Simulation summary

We ran PBEsol on tungsten(III) oxide (W2O3) [R-3c, No. 167] and found that its calculated band gap E_g is 0.0 eV.
When Ag3Sn [Imm2, No. 44] is calculated with HSE06, the calculated band gap E_g is 0.0 eV. In the lab, Ag3Sn (Pmmn) shows a band gap of 0 eV (a metal, no gap).
We ran PBEsol on KReF6 [Fm-3m, No. 225] and found that its calculated band gap E_g is 0.0 eV.
We ran optB86b-vdW on the LaYCo2 (010) surface [Amm2, No. 38] (10.0 Å thick film) and found that its calculated band gap E_g is 0.0 eV.
When the Hf2NiSi2 (100) surface [P4/mbm, No. 127] (6.1 Å thick film) is calculated with PBEsol, the calculated band gap E_g is 0.2 eV.
When a (110) slab of Sc4RhGa3 (~9 Å thick) is calculated with N12, the calculated band gap E_g is 0.0 eV.
When AgSbH6 [Fm-3m, No. 225] is calculated with HSEsol, the calculated band gap E_g is 0.0 eV.
We ran HSE06 on ScNbO4 [I41/a] and found that its calculated band gap E_g is 4.9 eV. Experiment gives ScNbO4 (monoclinic wolframite-type, P2/c) a band gap of 4.8 eV (powder, UV-vis diffuse reflectance).
When the LaNiCuAl2 (100) surface [P4/nmm, No. 129] (8.4 Å thick film) is calculated with HSE06, the calculated band gap E_g is 0.0 eV.
When ordered Sn0.5Si0.5O2 [Cmmm, No. 65] is calculated with r²SCAN+rVV10, the calculated band gap E_g is 2.9 eV.
We ran mBJ on ordered Cs2Te1.5Se1.5 [P1, No. 1] and found that its calculated band gap E_g is 1.3 eV.
When Hf2PdSi2 [C2/m, No. 12] is calculated with HISS, the calculated band gap E_g is 0.0 eV.
We ran vdW-DF3-opt1 on GaAlSeS [P3m1] and found that its calculated band gap E_g is 1.5 eV.
We ran HSE06 on the (110) surface of Sc5SiS4 [I4/m] (17.5 Å film) and found that its calculated band gap E_g is 0.0 eV.
We ran HSEsol on the Ag3Cu (11-20) surface [P-6m2, No. 187] (7.0 Å thick film) and found that its calculated band gap E_g is 0.0 eV.
When the Co4CuSe8 (001) surface [F-43m, No. 216] (9.8 Å thick film) is calculated with PBEsol, the calculated band gap E_g is 0.0 eV.